First-principles data

| Compound | Space group | Method | Result | measured |
|---|---|---|---|---|
| CrOF | Cmcm, no. 63 | r2SCAN+rVV10 | density 4.05 g/cm³; cohesive energy 5.19 eV/atom | - |
| BaCrO4 | P21/m | DFT (PBE) | volume 16.1 Å³ per atom | BaCrO4 (Pnma): volume 15.38 Å³/atom (diffraction) |
| BaMg2Bi2 | P-3m1 | HSE06 hybrid DFT | calculated least direct gap 1.07 eV | - |
| ScHfNb₂C₄ | R3m, no. 160 | r2SCAN meta-GGA | magnetic moment 0.00 μB per atom | - |
| Na₆BiSb | R3̄m, no. 166 | DFT (PBE) | formation energy -0.40 eV per atom | - |
| KLa2VS5 | I4/mcm | DFT (PBE) | density 3.96 g/cm³; cohesive energy 4.99 eV/atom; states at Fermi level 0.42 per eV per atom | - |
| RbUO₃Cl | P2₁/m, no. 11 | r2SCAN meta-GGA | bulk modulus 27 GPa | - |
| Ti₄FeSi₃ | I4/mcm, no. 140 | r2SCAN meta-GGA | largest atomic moment 2.13 μB; magnetisation 0.11 T; size of the spin polarisation at Fermi level 4 %; lead of parallel spins over the best other order 14.2 meV per magnetic atom | - |